Ca2Ir4ZnSi3 (space group P-4m2) by PBEsol (remark: without LO-TO splitting) → highest Γ-point phonon frequency 463 cm⁻¹
TiMo2Cu (space group P4mm, tetragonal) by LDA → average volume per atom 14.2 Å3/atom
AgTaI6 (space group C2/m) by PBE0 (remark: doubtful) → calculated band gap 1.58 eV
tetragonal perovskite SrRuO3 (space group I4/mcm, tetragonal) by LDA+SOC → DOS within ~0.2 eV of EF 0.721 states/eV per atom, maximum local spin moment 0.851 Bohr magnetons, highest atom-resolved orbital moment mL in absolute value 0.012 Bohr magnetons; vs lab value: SrRuO3 (Pnma): ordered moment 1.4 μB (for Ru, neutron powder diffraction)